First-principles data

Compound  Symmetry  System  Functional  Remark  Result  observed
CaGe3Te4  Pm  -  DFT-HSE06  -  theoretical electronic band gap 0.78 eV  -
Sc5P4Se  Immm, no. 71  -  DFT (LDA)  doubtful: it includes the strain energy of another functional's geometry  formation enthalpy -1.69 eV atom⁻¹  -
LaFeO3  P4mm, no. 99  -  PBEsol+DMFT  -  largest long-lived d-shell local moment in the paramagnetic state 4.571 μB; maximum equal-time d-shell moment 4.608 μB  -
MgPt4PdSb  P4/mmm, no. 123  -  WC  -  N(E) within ~0.2 eV of E_F 0.381 states/eV per atom  -
MoGe2  P6_222, no. 180  -  r²SCAN0  -  volume 14.6 Å³ per atom  MoGe2 (Pnma): volume 15.65 Å³/atom (diffraction)
Ti8Fe6IrPt  I4/mmm, no. 139  -  DFT-r2SCAN  -  volume 13.3 Å³ per atom  -
TaRh  Pnma  -  PET-MAD-S 1.6 (machine-learned potential)  -  formation enthalpy -0.43 eV atom⁻¹  -
GeTe2  I-42d  -  DFT-PBEsol  -  lattice constant a 5.814 Å; c 11.22 Å; density 5.742 g cm⁻³; average nearest-neighbour interatomic distance 2.618 Å  -
LuOBiS2  P4/nmm, no. 129  -  r²SCAN+D3(BJ)  -  electron band mass 0.17 m_e  -
MgHCl  P6_3/mmc, no. 194  (11-20) biaxial strain, ε = +2.25%  DFT-PBEsol  -  electron band mass 0.40 m_e  -
Ir4As4TeS3  R3  -  DFT-PBEsol  -  S-wave velocity of the polycrystalline material 3.208 km s⁻¹; Debye characteristic temperature from elastic data 411.9 K  -
FeCo3Pd  P-1, no. 2  uniaxial strain ε = +1% along [010]  MACE-MPA-0 (machine-learned potential)  -  volume 12.3 Å³ per atom  -
Sc2FeVO6  R3, no. 146  -2.4% equibiaxial strain in (0001), other strain components zero  DFT-r2SCAN  doubtful: the run may have ended in a false, metastable or unconverged electronic or spin state  N(E) within ~0.2 eV of E_F 0.787 states/eV per atom; spin polarization around the Fermi energy 0.04 %; maximum spin magnetic moment on a single atom 3.793 μB; strain-induced change in total energy 36.64 meV atom⁻¹; mean in-plane stress σ_∥ (positive = tensile) -13.40 GPa  -
LaRhSi2  Cmcm, no. 63  uniaxial strain ε = +2% along [010]  DFT-r2SCAN  -  maximum first-shell bond length around silicon 2.503 Å; ⟨ε_⊥⟩ -0.656 %  -
Be2C  Fm-3m, no. 225  -  DFT-HSE06  -  theoretical minimum direct band gap 5.166 eV  -
Cd5S4Se  R3m  +1% biaxial strain in the (0001) plane, other dimensions held  Stillinger-Weber (force field)  -  strain-induced change in total energy 2.398 meV atom⁻¹; mean in-plane stress σ_∥ (positive = tensile) 1.462 GPa  -